VNi4S4 [I-42m, tetragonal], on the lattice of HfNi4S4 by PBEsol+DMFT => largest lasting moment of a d shell in the paramagnet 0.455 μB, largest instantaneous moment of a d shell 1.839 μB, mass enhancement of the quasiparticles 2.195
CuPt-ordered GaP0.5As0.5, at 1.5 GPa by DFT (LDA) (remark: without LO-TO splitting) => top optical phonon 369 cm⁻¹
SnSe [I4/m, tetragonal], at 2 GPa by hybrid DFT (HSE06) => theoretical band gap 0.94 eV [lab value: SnSe (orthorhombic (GeS-type, Pnma)) at ambient pressure: band gap = 0.99 eV (single crystal, 20 K, x-polarised optical absorption)]
La4YZr3Bi2Sb2 [C2, monoclinic] by PET-OMat-S (machine-learned potential) => bulk modulus 63 GPa
FePt5 [Cmmm, orthorhombic], spins ferromagnetic by DFT-PBEsol => net moment 0.76 μB per atom
Mn4GeTe5 [R-3m, rhombohedral] by DFT (r2SCAN) (remark: not the ground state) => elastic constant C13 36.72 GPa, elastic constant C33 94.53 GPa, elastic constant C44 35.53 GPa, largest spin moment on one atom 4.710 μB, Poisson's ratio (Hill average) 0.258, longitudinal speed of sound in a polycrystal 4.031 km/s
wurtzite MgTe [P63mc], -1.5% uniaxial strain along [11-20] by MS0 => theoretical smallest direct gap 3.253 eV [lab value: unstrained MgTe (β, wurtzite, P63mc): band gap = 3.49 eV (direct)]
C6H4N2Se [P21/c, monoclinic], at 1.5 GPa by rVV10 (remark: without LO-TO splitting) => top optical phonon 3134 cm⁻¹
TiCoPtAl [F-43m, cubic] by MACE-MPA-0 (machine-learned potential) => volume 13.9 Å³ per atom
PbHfS3 [Pm-3m] by DFT-PBEsol => volume 23.7 Å³ per atom [lab value: PbHfS3 (Pnma): volume = 23.40 Å³/atom (diffraction)]
BaCrF6 [Fm-3m] by DFT-PBEsol => volume 21.0 Å³ per atom [lab value: BaCrF6 (R-3m): volume = 13.83 Å³/atom (diffraction)]
Ta2Ge [I4/mmm, tetragonal], on the lattice of Ta2Sn by DFT-PBEsol => elastic Debye temperature 284.3 K
YCrRh6 [P4/mmm, tetragonal] by DFT (LDA) => lowest optical phonon at the zone centre (negative if imaginary) 90.32 cm⁻¹
CsH [Pm-3m] by vdW-DF-C09 => theoretical band gap 2.74 eV [lab value: CsH (Fm-3m): band gap = 4.4 eV (at zero pressure)]
Ta4VTi5 [P4/mmm, tetragonal] by hybrid DFT (HSE06) => theoretical band gap 0.00 eV
Ca6SnSiNF [F-43m] by DFT-PBEsol (remark: doubtful: the gap is so narrow that the bands may be crossed or inverted) => theoretical smallest direct gap 0.069 eV
TaSi2 [C2/m, monoclinic], -1% uniaxial strain along [001] by DFT (r2SCAN) => theoretical band gap 0.00 eV [lab value: unstrained TaSi2 (P6422): band gap = 0 eV (a metal, no gap)]
Ni7Ge [P-6m2], +2.4% biaxial strain in the (0001) plane by hybrid DFT (HSE06) (remark: doubtful: the cell isn't fully relaxed) => net moment 0.70 μB per atom
ordered PtS0.25Se1.5Te0.25 [P3m1, trigonal] by DFT-PBEsol => density of states within about 0.4 eV of the Fermi level 0.294 states/eV per atom
NiCoSn4 [I422, tetragonal] by PBEsol+DMFT => largest lasting moment of a d shell in the paramagnet 0.172 μB, largest instantaneous moment of a d shell 1.382 μB, mass enhancement of the quasiparticles 1.259
Y3Rh2NiIn3 [P-62m] by PBEsol+DMFT => largest lasting moment of a d shell in the paramagnet 0.050 μB, largest instantaneous moment of a d shell 1.166 μB, mass enhancement of the quasiparticles 1.073
Li2TlGaSe4 [Ama2, orthorhombic] by DFT-PBEsol => volume 24.8 Å³ per atom
Co3AgCu4 [Pmm2] by DFT (r2SCAN) => density of states within about 0.2 eV of the Fermi level 0.559 states/eV per atom, spin polarisation near the Fermi level -47.88 %, largest spin moment on one atom 1.912 μB
AgAlS2 [Pna21], -1.5% uniaxial strain along [001] by r2SCAN+SOC => mean electron mass 0.24 electron masses